Calculations on cubic intermetallic Pd2TiIn (Fm-3m) with RPBE yield a formation energy of -0.55 eV per atom.
With DFT (PBEsol), we obtain for AuCu3-type LuPd3 an atomic volume of 16.2 Å^3/atom. In experiments on it, the volume is 16.43 Å³/atom (diffraction).
With DFT (r2SCAN), we obtain for 1T-vanadium(II) chloride a cohesion energy of 4.14 eV per atom. Measurements on it find a cohesive energy of 3.98 eV per atom (heats of formation).
Calculations on Ca4PrO(BO3)3 (Cm) with DFT (PBEsol) yield a formation energy of -3.02 eV per atom.
Calculations on monoclinic Ca4GdO(BO3)3 (GdCOB) (Cm) with LAK yield a unit cell dimension a of 8.112 angstrom, a lattice parameter b of 16.081 angstrom, a unit-cell parameter c of 3.571 angstrom and a lattice angle β of 101.32 deg. When Ca4GdO(BO3)3 (Cm) is measured, a = 8.105, b = 16.032, c = 3.56 Å (295 K, powder XRD, on the paper's own axes).
With MS2, we obtain for orthorhombic Sr4V2O4(Se2O5)(SeO3)4 (Fdd2) a unit cell dimension a of 12.142 angstrom, a lattice parameter b of 25.539 angstrom and a unit-cell parameter c of 12.936 angstrom. When it is measured, a = 12.158, b = 25.161, c = 12.859 Å (296 K, diffraction, on the paper's own axes).
With r2SCAN+D4, we obtain for 3R-cuprous ferrite a unit cell dimension a of 3.018 angstrom and a unit-cell parameter c of 17.065 angstrom. Experiment gives it a = 3.04, c = 17.17 Å (3-layer polytype, powder).
Calculations on epsilon-FeSi (P213) with OFR2 yield a site-resolved spin magnetic moment of Fe of 0.00 μB.
With PBE0, we obtain for cubic germanium telluride a calculated bandgap of 0.90 eV. Experiment gives GeTe (distorted rock salt, R3m) a band gap of 0.6 eV.
With DFT (PBE), we obtain for TiOBr (Pmmn) (remark: it relaxed far from the starting structure) a formation energy of -2.14 eV per atom.
With revPBE, we obtain for defect chalcopyrite zinc gallium selenide a unit cell dimension a of 5.704 angstrom and a unit-cell parameter c of 11.181 angstrom. In experiments on it, a = 5.496, c = 10.99 Å (defect chalcopyrite, 298 K, structure assignment uncertain).
Calculations on orthorhombic CuFe2S3 with HSEsol yield an elastic stiffness constant C33 of 109 GPa, an elastic stiffness constant C44 of 23.8 GPa and an elastic stiffness constant C66 of 18.6 GPa.
Calculations on spinel zinc thiochromite with AM05 yield a unit cell dimension a of 9.861 angstrom. In the lab, it shows a = 9.997 Å (spinel).
Calculations on hexagonal Sc3In (P6_3/mmc) with r2SCAN+rVV10 yield a longitudinal sound speed cl of 5.31 km/s, a transverse acoustic velocity of 3.12 km/s and a Debye temperature of 362 K. Experimentally, it has a Debye temperature of 343 K (from elastic constants, sound velocity).
Calculations on B2 HfRu (Pm-3m) with r2SCAN+rVV10, corrected for spin-orbit coupling yield a formation energy of -0.88 eV per atom. In the lab, HfRu (Pm-3m) shows a formation enthalpy of -184 kJ/mol (by calorimetry).
With DFT (PBEsol), we obtain for tetragonal YLF an atomic volume of 11.8 Å^3/atom. As measured, LiYF4 (I41/a) has a volume of 11.93 Å³/atom (diffraction).
With r2SCAN0, we obtain for RuO2 (Pa-3) a unit cell dimension a of 4.840 angstrom. In the lab, it shows a = 4.859 Å (time-of-flight neutron powder diffraction).
Calculations on Zn2Mo3O8 (P63mc) with DFT (PBEsol) yield a formation energy of -1.88 eV per atom.
With DFT (LDA), we obtain for wurtzite gallium nitride an isotropic shear modulus of 114 GPa, an orientation-averaged Young's modulus of 287 GPa, a polycrystalline Poisson's ratio ν of 0.264, an elastic stiffness constant C11 of 368 GPa, an elastic stiffness constant C12 of 139 GPa and an elastic stiffness constant C13 of 101 GPa. In the lab, it shows a shear modulus of 121 GPa (hexagonal, Voigt average of measured single-crystal stiffnesses), a Young's modulus of 287 GPa (wurtzite), a Poisson's ratio of 0.18 (single crystal, 298 K), a C11 of 390 GPa (wurtzite), a C12 of 145 GPa (single crystal, 300 K) and a C13 of 106 GPa (single crystal, 300 K).
With DFT (LDA), we obtain for LaNiO2 (P4/mmm) a B0 of 183 GPa.
With G₀W₀@HSE06, we obtain for Tl3AsSe3 (R3m) (on the r2SCAN+rVV10 structure) a calculated minimum vertical gap between the valence and conduction bands of 1.43 eV. As measured, it has a band gap of 1.3 eV.
With revPBE, we obtain for Ba4B11O20F (Cmc21) a formation energy of -2.57 eV per atom.
With vdW-DF2, we obtain for Bi2I4O13 (P212121) an atomic volume of 17.3 Å^3/atom. Experimentally, it has a volume of 15.62 Å³/atom (163 K, diffraction).
Calculations on ZnS2 (Pa-3) with DFT (r2SCAN) yield a unit cell dimension a of 5.951 angstrom. Measurements on ZnS2 (Pa-3) find a = 5.954 Å (pyrite, synthesized under high pressure).
Calculations on Ba2CuTeO6 (C2/m) with PBE+D3 (remark: in its own antiferromagnetic order) yield a magnetic moment of 0.00 Bohr magnetons per atom.
Calculations on Ta4AlC3 MAX phase with BLYP yield a unit cell dimension a of 3.178 angstrom and a unit-cell parameter c of 24.380 angstrom. Measurements on it find a = 3.09, c = 23.71 Å (β, 413 MAX phase).
Calculations on hexagonal nickel molybdenum oxide (Ni2Mo3O8) (P6_3mc) with vdW-DF2 yield a unit cell dimension a of 5.894 angstrom and a unit-cell parameter c of 10.152 angstrom. Experiment gives it a = 5.747, c = 9.863 Å (15 K, neutron powder diffraction).
Calculations on cubic titanium tetrabromide with r2SCAN+D3 yield a formation energy of -1.33 eV per atom. In experiments on it, the formation enthalpy is -619.6 kJ/mol (298 K).
Calculations on A-type praseodymium(III) oxide (P-3m1) with DFT (r2SCAN) yield a formation energy of -3.58 eV per atom. Experimentally, it has a formation enthalpy of -1810 kJ/mol (powder, 298 K, solution calorimetry).
With B3LYP, we obtain for orthorhombic NaSc(SeO3)2 (Pnma) (at the r2SCAN geometry) a calculated bandgap of 5.72 eV. Experimentally, it has an optical gap of 5.5 eV (298 K, UV-vis diffuse reflectance).
Calculations on CoPt3 (Pm-3m) with BLYP (remark: in its own antiferromagnetic order) yield a magnetic moment of 0.00 Bohr magnetons per atom. Experimentally, it has a saturation moment per atom of 0.61 μB.
With SCAN, we obtain for w-indium nitride a formation energy of -0.07 eV per atom. In experiments on it, the formation enthalpy is -4.8 kcal/mol, or -0.104 eV/atom (298 K).